First-principles data

Calculations on A15 V3Ir [Pm-3n] (+1.5% shear strain between [110] and [001]) with optB88-vdW (remark: doubtful) yield a density of states N(E) averaged over approximately EF ± 0.2 eV of 0.758 states/eV per atom. Calculations on Ta2W3Ru4 [P-3m1, #164] with hybrid DFT (HSE06) yield a density of states N(E) averaged over approximately EF ± 0.2 eV of 0.616 states/eV per atom. Calculations on Lu3CuSiSe7 [P6_3, #173] with DFT (PBEsol) yield a ρ of 7.544 g/cm^3, an average nearest-neighbour interatomic distance of 2.426 Å, a unit-cell edge length a of 10.03 Å, a c of 5.908 Å and an average Lu-site bond length (9 nearest neighbors) of 2.974 Å. With PBEsol+SOC, we obtain for LaCe2SnO [P4/mmm, #123] a net spin moment of 0.29 μ_B/atom. With DFT (PBEsol), we obtain for Ag2In2GaSn3 [C222, #21] (+2% (100) biaxial strain) (remark: doubtful) a density of states N(E) averaged over approximately EF ± 0.2 eV of 0.342 states/eV per atom. Calculations on TaNbHf2Se6Te2 [P3m1, #156] with hybrid DFT (HSE06) (remark: doubtful: it includes the strain energy of another functional's geometry) yield a formation energy of -1.08 eV atom⁻¹. Calculations on ScCr2Ge2 [I4/mmm] (-1% biaxial strain in the (001) plane) with DFT (r2SCAN) yield a cell volume per atom of 16.6 Å³/atom. Calculations on ZnIn2GeN4 [I-42m] with DFT (LDA) yield a Hill shear modulus of 68.80 GPa, a Hill-averaged Young's modulus of 180.3 GPa, a C11 of 212.7 GPa, a C12 of 128.7 GPa and a C13 of 133.8 GPa. With MS-PBEl, we obtain for Ba2NbMoO6 [Fm-3m, #225] (at 5 gigapascals) (remark: not the ground state) a net spin moment of 0.24 μ_B/atom. Calculations on Cs3FeO4 [I4/mmm, #139] with hybrid DFT (HSE06) (remark: doubtful: two programs disagree under PBEsol) yield a theoretical electronic band gap of 1.06 eV. Calculations on TaCr4Al3 [P4/mmm, #123] with DFT (PBEsol) yield a bulk elastic modulus of 149 GPa. With r2SCAN+rVV10, we obtain for C10H10Br2O2 [Cc, #9] a direction-averaged hole mass mh (harmonic mean) of 3.388 m₀. Calculations on C10H6Cl2AuI4N2 [P-1, #2] (-1% (001) biaxial strain) with rVV10 yield a density of states N(E) averaged over approximately EF ± 0.4 eV of 0.113 states/eV per atom. With HSE06+D3(BJ), we obtain for Nb2W2S5Se3 [P3m1] (at 3 GPa) a theoretical electronic band gap of 0.00 eV. With DFT (r2SCAN), we obtain for SrCaPd2CuGe3 [P1, #1] a cell volume per atom of 20.2 Å³/atom. Calculations on ordered W1.5Mo1.5Ni [P4mm, #99] (sheared by +3% between the [001] and [110] axes) with hybrid DFT (HSE06) yield a theoretical electronic band gap of 0.00 eV. Calculations on rock-salt GaAs with hybrid DFT (HSE06) yield a density of states N(E) averaged over approximately EF ± 0.2 eV of 0.466 states/eV per atom and a ⟨vF⟩ of 10.44 10⁵ m/s. Calculations on AlO [Imm2, #44] (-2% (010) biaxial strain) with TASK yield a theoretical Eg (direct) of 2.767 eV. With DFT (PBEsol), we obtain for Sb3Se2S2 [C2/m] a density of states N(E) averaged over approximately EF ± 0.2 eV of 0.345 states/eV per atom. Calculations on Y3Li4Ge4 [Immm, #71] with hybrid DFT (HSE06) yield a cell volume per atom of 18.7 Å³/atom. Calculations on Zr2Sn2S7Se [P3m1, #156] with PET-OMAD-S+D3(BJ) (machine-learned potential) yield a cell volume per atom of 21.1 Å³/atom. With OFR2, we obtain for ZrB12 [Fm-3m, #225] (-1.2% (111) biaxial strain) a cell volume per atom of 7.7 Å³/atom. Experiment gives unstrained ZrB12 (Fm-3m) a volume of 7.81 Å³/atom (140 K, diffraction). With HSEsol, we obtain for W4Se5O3 [Cm] a theoretical Eg (direct) of 1.643 eV. With DFT (PBEsol), we obtain for FeIrPt6 [I4/mmm, #139] a cell volume per atom of 14.5 Å³/atom.